{"formula": "AgInTeS", "sg": "I212121", "xc": "GGA-PBEsol", "atomic volume [Å^3/atom]": 28}
{"formula": "ZrIrSi", "sg": "P-62m", "xc": "r²SCAN", "atomic volume [Å^3/atom]": 16}
{"formula": "titanium(IV) oxide", "sg": "P63/mmc", "case": "external pressure of 6 GPa", "xc": "Buckingham (force field)", "atomic volume [Å^3/atom]": 24, "experiment": "TiO2 (P42/mnm) at ambient pressure: volume = 10.40 Å³/atom (diffraction)"}
{"formula": "pyrochlore bismuth iridate", "xc": "MS1", "atomic volume [Å^3/atom]": 13}
{"formula": "Hf3TiCr2Si4", "sg": "Amm2", "case": "under uniaxial strain of +2% in the [100] direction", "xc": "HSE06", "atomic volume [Å^3/atom]": 16}
{"formula": "Rh", "sg": "Fm-3m", "case": "-2% biaxial strain in the (110) plane", "xc": "OFR2", "atomic volume [Å^3/atom]": 13, "experiment": "unstrained Rh (Fm-3m): volume = 13.75 Å³/atom (diffraction)"}
{"formula": "Pb3SnMgTe5", "sg": "R3m", "case": "under uniaxial strain of -1% in the [11-20] direction", "xc": "PET-OMAD-S (machine-learned potential)", "atomic volume [Å^3/atom]": 31}
{"formula": "HgN3", "sg": "P21/c", "case": "at 1.5 GPa", "xc": "rev-vdW-DF2", "atomic volume [Å^3/atom]": 16}